Simulation summary

When monoclinic C6H2I4 (No. 14) is calculated with DD-RSH-CAM, the computed band gap is 4.28 eV.
We ran r2SCAN on rhombohedral AgIn3Ni8 (No. 160) (P = 5 GPa) and found that its computed band gap is 0.00 eV.
When rhombohedral Al2HfMgO6 (No. 146) is calculated with RPA@r2SCAN, the E_f is -3.38 eV atom⁻¹.
We ran r2SCAN+D3(BJ) on rhombohedral GaIn3Se4 (No. 160) ((0001)-plane biaxial strain: +2%, cell clamped out of plane) and found that its strain energy per atom is 6.485 meV/atom and its ⟨σ∥⟩ (tension positive) is 1.831 GPa.
We ran PBEsol on cubic GeMn (No. 198) and found that its cell parameter a is 4.681 Å, its theoretical density is 8.264 g cm⁻³, its mean NN distance is 2.385 Å, its smallest first-neighbour distance of germanium is 2.385 Å and its distance from germanium to the furthest atom in its first coordination sphere is 2.897 Å. In the lab, it shows a = 4.795 Å (cubic B20, 300 K, synchrotron powder X-ray diffraction).
When BaSrAg2P2 (P-3m1) is calculated with MACE-MPA-0 (machine-learned potential) (remark: without LO-TO splitting), the highest phonon wavenumber at q = 0 (without LO–TO splitting) is 210 cm⁻¹.
When Fe2GaSi (P4/mmm) is calculated with MS-B86bl, the cell volume per atom is 11.0 Å3/atom.
We ran HSE06 on ReCo3 (P63/mmc) and found that its total magnetic moment per atom is 1.45 Bohr magnetons per atom.
We ran TM on L12 Fe3Ge (+2% equibiaxial strain in (001)) and found that its cell volume per atom is 11.8 Å3/atom. Experiment gives unstrained Fe3Ge (P63/mmc) a volume of 12.21 Å³/atom (diffraction).
We ran HSE06 on Ga4Al3Sb2As5 (R3m) and found that its computed band gap is 0.63 eV.
We ran PET-OMAD-S (machine-learned potential) on orthorhombic In3Sc4Se (No. 65) (remark: without LO-TO splitting) and found that its highest phonon wavenumber at q = 0 (without LO–TO splitting) is 241 cm⁻¹.
When triclinic C20H28S4 (No. 2) is calculated with TM, the computed band gap is 1.42 eV.
We ran r2SCAN on YCrO3 (Pnma) (remark: not the ground state; doubtful: the result may have an error that comes from the set-up or the analysis) and found that its electron effective mass is 1.58 m₀.
We ran r2SCAN on trigonal AlF6NiTl (No. 149) ((0001)-plane biaxial strain: +3.6%, cell clamped out of plane) and found that its total magnetic moment per atom is 0.22 Bohr magnetons per atom.
We ran mBJ on orthorhombic LaN2OTa (No. 69) (+3% axial strain along [100] at fixed cross-section) and found that its computed band gap is 1.23 eV. In experiments on unstrained LaN2OTa (phase not stated), the optical gap is 2.0 eV (powder, diffuse reflectance onset).
When monoclinic BiCa5O2P (No. 8) is calculated with r2SCAN, the E_onset (α = 10 μm⁻¹) is 2.381 eV, the R at 589 nm is 27.30 %, the real refractive index (589 nm) is 3.175, the extinction coefficient at 589 nm is 0.197, the real refractive index (193 nm) is 1.425 and the extinction coefficient at 193 nm is 1.553.
When tetragonal Ca2Ga3MgPd4 (No. 115) is calculated with PET-OMat-S (machine-learned potential), the Hill shear modulus is 16.67 GPa, the VRH-averaged elastic modulus E is 46.45 GPa, the C11 is 78.08 GPa, the C12 is 61.06 GPa, the C13 is 75.72 GPa and the C33 is 108.7 GPa.
We ran r2SCAN on rhombohedral Ca4ClHN2 (No. 166) and found that its electron effective mass is 0.82 m₀.
We ran PET-OMat-S (machine-learned potential) on cubic AgAl2Co (No. 225) and found that its E_f is -0.19 eV atom⁻¹.
When cubic CaO6PRaSc (No. 216) is calculated with PBEsol, the electron effective mass is 1.14 m₀.
When trigonal S5Se2TeZn8 (No. 156) (-0.75% equibiaxial strain in (0001)) is calculated with PBEsol, the median optical transition energy is 5.521 eV, the strain energy per atom is 1.302 meV/atom and the ⟨σ∥⟩ (tension positive) is -1.089 GPa.
We ran rev-vdW-DF2 on PbS (P63mc) (+2% biaxial strain in the (0001) plane) and found that its cell volume per atom is 29.8 Å3/atom. In the lab, unstrained PbS (Fm-3m) shows a volume of 25.91 Å³/atom (150 K, diffraction).
When wurtzite AlP (P63mc) is calculated with PBEsol, the frequency of the lowest Γ-point optical mode (negative values denote imaginary frequencies) is 99.12 cm⁻¹, the average high-frequency dielectric constant is 8.417, the direction-averaged n(0) is 2.901 and the signed birefringence (nε − nω) is 0.065. As measured, AlP (F-43m) has an electronic permittivity of 7.54 and a refractive index of 3.03 (near the band-gap wavelength).
We ran PBEsol+DMFT on tetragonal CuNi6Pt (No. 123) and found that its maximum long-time d-shell magnetic moment in the paramagnetic phase is 0.361 μB, its maximum instantaneous local moment of a d shell is 1.046 μB and its m*/m_band is 2.157.
When trigonal CTi2 (No. 164) is calculated with r2SCAN, the cell volume per atom is 13.3 Å3/atom.
We ran r2SCAN+rVV10 on monoclinic Cl2O2Sr2Zn (No. 12) and found that its E_f is -2.60 eV atom⁻¹.
When rhombohedral PtS4W (No. 166) (lattice parameters set to PtWSe4 values) is calculated with LDA, the near-Fermi-level density of states (DOS, window half-width ≈ 0.2 eV) is 0.275 states/eV per atom.
When tetragonal Al5Co2Ni (No. 107) (under uniaxial strain of -2.4% in the [100] direction) is calculated with EAM (force field), the strain energy per atom is 4.726 meV/atom and the uniaxial stress σ (positive in tension) is -5.126 GPa.
When monoclinic GePt5 (No. 12) is calculated with PET-MAD-S 1.6 (machine-learned potential), the frequency of the lowest Γ-point optical mode (negative values denote imaginary frequencies) is -38.86 cm⁻¹.
When TiTaRu3Al3 (Pmm2) is calculated with vdW-DF2 (remark: doubtful: it includes the strain energy of another functional's geometry), the E_f is -0.39 eV atom⁻¹.
We ran PET-OMAD-S (machine-learned potential) on orthorhombic CuRu3Ti4 (No. 69) and found that its cell volume per atom is 14.1 Å3/atom.
We ran LDA on tetragonal Mn5Mo3 (No. 123) and found that its near-Fermi-level density of states (DOS, window half-width ≈ 0.2 eV) is 1.546 states/eV per atom, its spin polarisation in the vicinity of the Fermi level is 47.63 % and its maximum spin magnetic moment on a single atom is 1.314 μB.